DFT results

Crystal & Symmetry & Case & Functional & Remark & Result & expt. \\
\hline
Sr$_2$Rb$_4$Sb$_2$O & I4/mmm, no. 139 & - & DFT-PBEsol & - & calculated bandgap 0.6 eV & - \\
VZrAs & I4/mmm, no. 139 & - & DFT (r2SCAN) & - & theoretical density 7.14 g cm⁻³; formation energy ΔE$_{cp}$ relative to the most competing phases -78 meV/atom; cohesive energy 5.39 eV/atom; total DOS at the Fermi energy 0.52 per eV per atom & - \\
HfPbO$_4$ & Pca2$_1$, no. 29 & - & DFT (r2SCAN) & - & atomic volume 13 Å^3/atom & - \\
Mg$_3$LiS$_3$Cl & P4/mmm, no. 123 & - & time-dependent LDA & - & main EELS peak energy (TDDFT) 17.6 eV & - \\
rocksalt silver bromide & Fm-3m, no. 225 & - & r²SCAN+rVV10 & without LO-TO splitting & maximum zone-center phonon frequency (no LO-TO splitting) 92 cm^-1 & highest zone-centre phonon = 79 cm⁻¹ (290 K, far-infrared reflection) \\
Ni$_2$Mg$_2$LiSb$_2$ & P-4m2, no. 115 & - & DFT (r2SCAN) & - & magnetic moment per atom 0.0 Bohr magnetons per atom & - \\
Pb$_2$OF$_2$ & P4$_2$/mcm, no. 132 & - & hybrid DFT (HSE06) & - & calculated bandgap 3.7 eV & - \\
imiterite (HgAg$_2$S$_2$) & - & temperature: 300 & Boltzmann equation in r²SCAN & - & directionally averaged lattice contribution to the thermal conductivity at 300 K (DFT, r2SCAN) 0.50 W m-1 K-1; lowest principal lattice thermal conductivity at 300 K from the phonon Boltzmann equation with r2SCAN force constants 0.45 W m-1 K-1; ratio of largest to smallest principal lattice thermal conductivity at 300 K from the phonon Boltzmann equation at the r²SCAN level 1.18; mean relative phonon linewidth at 300 K (BTE, r2SCAN) 7.7 %; r2SCAN BTE coherent share of κ$_{lat}$ at 300 K 29 % & - \\
Sn$_2$Cs$_3$Br$_7$ & I4/mmm, no. 139 & - & r²SCAN+rVV10 & - & magnetic moment per atom 0.0 Bohr magnetons per atom & - \\
BiPbPd$_3$Dy$_2$ & R3m, no. 160 & - & DFT (r2SCAN) & - & theoretical density 11.36 g cm⁻³; formation energy ΔE$_{cp}$ relative to the most competing phases 53 meV/atom; total DOS at the Fermi energy 0.39 per eV per atom & - \\
BaICl (barium chloroiodide) & Pnma, no. 62 & - & hybrid DFT (HSE06) & - & calculated E$_g$ (direct) 4.66 eV & - \\
AlCuSeS & I2$_1$2$_1$2$_1$, no. 24 & - & DFT (r2SCAN) & - & magnetic moment per atom 0.0 Bohr magnetons per atom & - \\
Sr(ClO$_2$)$_2$ (strontium chlorite) & C2/m, no. 12 & - & r²SCAN+rVV10 & - & theoretical density 3.53 g cm⁻³; formation energy ΔE$_{cp}$ relative to the most competing phases 313 meV/atom; cohesive energy 3.26 eV/atom & Sr(ClO2)2 (phase not stated): density = 3.23 g/cm³ (298 K) \\
Pb$_2$RbBr$_5$ & I4/mcm, no. 140 & - & r²SCAN+rVV10 & - & formation energy -1.3 eV/atom & - \\
TaLi$_6$KO$_6$ & R-3m, no. 166 & - & DFT (r2SCAN) & without LO-TO splitting & maximum zone-center phonon frequency (no LO-TO splitting) 734 cm^-1 & - \\
wurtzite ZnO & P63mc & - & r²SCAN+rVV10 & - & magnetic moment per atom 0.0 Bohr magnetons per atom & ZnO (P63mc): saturation moment per atom = 0.0045 μB (298 K, defect-induced magnetism, 480 nm thick film, maximum versus thickness; bulk is diamagnetic, SQUID magnetometry) \\
MnWP$_2$ & P6$_3$/mmc, no. 194 & - & DFT (r2SCAN) & - & atomic volume 14 Å^3/atom & - \\
KAu4In6 & P-6m2 & - & DFT (r2SCAN) & - & theoretical density 9.82 g cm⁻³; cohesive energy 2.97 eV/atom; total DOS at the Fermi energy 0.31 per eV per atom & - \\
IrK$_3$Cl$_6$ & R-3, no. 148 & temperature: 300 & DFT (r2SCAN) & - & fractional four-phonon contribution to the inverse lifetime of heat-carrying phonons at 300 K from Boltzmann transport theory at the r2SCAN level 18 %; thermal-conductivity-weighted median phonon mean free path at 300 K from r2SCAN BTE calculations 12.7 nm & - \\
orthorhombic TiNiSi & Pnma & - & DFT-PBE & - & atomic volume 13 Å^3/atom & volume = 13.19 Å³/atom (diffraction) \\
Zr$_2$AsS & R-3m, no. 166 & - & r²SCAN+rVV10 & - & magnetic moment per atom 0.0 Bohr magnetons per atom & - \\
Lu$_2$OH$_2$I$_2$ & R3m, no. 160 & - & r²SCAN+D3 & - & theoretical density 7.83 g cm⁻³; formation energy ΔE$_{cp}$ relative to the most competing phases 51 meV/atom & - \\
PdTeIBr & P-1, no. 2 & - & r²SCAN+rVV10 & - & formation energy -0.4 eV/atom & - \\
AgMg$_2$Li & P4/mmm, no. 123 & - & DFT (r2SCAN) & - & magnetic moment per atom 0.0 Bohr magnetons per atom & - \\